We ran AM05 on orthorhombic Au$_{3}$Ba$_{6}$AsP$_{2}$ [Immm] (remark: doubtful: it includes the strain energy of another functional's geometry) and found that its formation energy is -0.96 eV/atom.

We ran PET-OMat-S+D3(BJ) (machine-learned potential) on rhombohedral Sb$_{2}$SSe$_{2}$ [R3m] and found that its volume is 25.7 Å³/atom.

In experiments on HfO2 (P21/c), the volume is 11.53 Å³/atom (diffraction). We ran r2SCAN meta-GGA on orthorhombic-II HfO$_{2}$ and found that its volume is 9.9 Å³/atom.

When a neutral In vacancy (site 2 of 7) in In7GaTe2Se6 [Pm] (32-atom cell) is calculated with HSE06+D3(BJ) (remark: doubtful), the net spin moment of the cell is 0.250 μB and the largest spin moment on one atom is 0.028 μB.

We ran DFT (PBEsol) on tetragonal Pd$_{4}$La$_{2}$As$_{3}$Te [P$\bar{4}$m2] and found that its bulk modulus is 113 GPa.

When the tetragonal SnTiZr (100) surface [I4/mmm] (5.9 Å film) is calculated with HSE06 hybrid DFT (remark: doubtful), the largest spin moment on one atom is 1.671 μB.

We ran r²SCAN+SOC on the monoclinic Au$_{2}$Pd$_{6}$Pt (100) surface [C2/m] (16.7 Å film) and found that its density of states within about 0.2 eV of the Fermi level is 1.403 states/eV per atom.

We ran HSE06 hybrid DFT on Au on the Zn site in hexagonal Sn$_{3}$ZnZr$_{5}$ [P6$_{3}$/mcm] (1 in 4) and found that its substitution energy is -0.04 eV.

When monoclinic CoPSe [P2$_{1}$/c] is calculated with HISS, the calculated band gap is 1.35 eV.

We ran PET-OMat-S (machine-learned potential) on monoclinic Ni$_{2}$PtRh$_{4}$Co [Cm] and found that its formation energy is 0.03 eV/atom.

When the (100) surface of Ta3Ge2 [P4/mbm] (3.4 Å film) is calculated with HSE06 hybrid DFT, the density of states within about 0.2 eV of the Fermi level is 0.650 states/eV per atom.

We ran HSE06 hybrid DFT on the orthorhombic MoV$_{2}$Si (110) surface [Ama2] (9.6 Å film) (remark: doubtful: it includes the strain energy of another functional's geometry) and found that its surface energy is 2.99 J/m2.

We ran MACE-MPA-0+D3(BJ) (machine-learned potential) on a neutral Br vacancy (next to 1 Ca and 2 Hg) in monoclinic HgCa$_{2}$Br$_{6}$ [C2/m] (27-atom cell, from the pure elements) and found that its formation energy is 2.30 eV.

We ran HSE06 hybrid DFT on the rhombohedral AgPd$_{2}$La$_{3}$ (11$\bar{2}$0) surface [R$\bar{3}$c] (7.7 Å film) and found that its calculated band gap is 0.00 eV.

When the hexagonal Ga$_{3}$ZnY$_{3}$Ge$_{2}$ (10$\bar{1}$0) surface [P$\bar{6}$2m] (18.3 Å film) is calculated with r²SCAN+SOC, the work function is 3.00 eV.

When a neutral O vacancy in PtPbAsO6 [P312] (27-atom cell, from the pure elements) is calculated with r2SCAN meta-GGA, the formation energy is 1.75 eV.

We ran HSE06 hybrid DFT on the cubic Zn$_{2}$PtCo (110) surface [Fm$\bar{3}$m] (6.2 Å film) (remark: doubtful: it includes the strain energy of another functional's geometry) and found that its surface energy is 0.26 J/m2.

When tetragonal Ag$_{2}$ClI [I$\bar{4}$2d] is calculated with GFN1-xTB (tight binding), the elastic Debye temperature is 128.1 K.

We ran MS-PBEl on a neutral Zr vacancy in monoclinic WZrBaN$_{4}$ [P2$_{1}$/m] (28-atom cell) and found that its net spin moment of the cell is 2 μB and its largest spin moment on one atom is 0.421 μB.

We ran r2SCAN meta-GGA on the neutral F interstitial in hexagonal CuBaAs [P6$_{3}$/mmc] (24-atom cell, from the pure elements) and found that its formation energy is -3.97 eV.

We ran r²SCAN+SOC on the monoclinic Sb$_{2}$Se$_{3}$ (010) surface [P2$_{1}$/m] (8.0 Å film) (remark: doubtful: it includes the strain energy of another functional's geometry) and found that its surface energy is 0.12 J/m2.

When monoclinic Ga$_{3}$InAs$_{2}$Sb$_{2}$ [C2] is calculated with r2SCAN meta-GGA, the lattice constant a is 13.36 Å, the lattice constant b is 6.011 Å and the lattice constant c is 6.020 Å.

When a neutral Zr vacancy in SrBi2ZrO6 [R3] (40-atom cell, from the pure elements) is calculated with SevenNet-0 (machine-learned potential) (remark: doubtful), the formation energy is 10.66 eV.

When tetragonal Cu$_{4}$Ni$_{4}$Rh [I4/mmm] is calculated with HSE06 hybrid DFT (remark: doubtful: it includes the strain energy of another functional's geometry), the formation energy is 0.09 eV/atom.